Simulation summary

Calculations on Er2Ni2In (P4/mbm) with GGA-PBE yield a unit-cell parameter a of 7.338 Å and a unit-cell edge length c of 3.612 Å. Calculations on β-indium(III) selenide (No. 166) (+3% biaxial strain parallel to (0001)) with PBE+D3(BJ) yield a unit-cell parameter a of 4.090 Å, a unit-cell edge length c of 26.33 Å, a theoretical density of 6.095 g/cc, an average nearest-neighbor distance of 2.748 Å, a minimum distance from Se to its nearest neighbors of 2.690 Å and a largest Se–ligand distance in the first coordination shell of 2.978 Å. As measured, unstrained In2Se3 (phase not stated) has a density of 5.67 g/cm³ (300 K). As measured, unstrained In2Se3 (α (rhombohedral, R), R-3m) has a = 4.025, c = 28.762 Å. With GGA-PBEsol, we obtain for samarium monosulfide (SmS) (No. 225) a unit-cell parameter a of 5.688 Å, a theoretical density of 6.583 g/cc, an average nearest-neighbor distance of 2.844 Å, a minimum distance from Sm to its nearest neighbors of 2.844 Å and a largest Sm–ligand distance in the first coordination shell of 2.844 Å. Measurements on it find a = 5.955 Å (rock salt (black phase), single crystal, 300 K, single-crystal XRD) and a density of 5.69 g/cm³. Calculations on ordered In2S1.5Se1.5 (No. 10) (+3% biaxial strain parallel to (001)) with r²SCAN+D3(BJ) yield a unit-cell parameter a of 6.908 Å, a lattice parameter b of 3.994 Å, a unit-cell edge length c of 9.121 Å, a theoretical density of 5.229 g/cc, an average nearest-neighbor distance of 2.645 Å and a minimum distance from In to its nearest neighbors of 2.553 Å.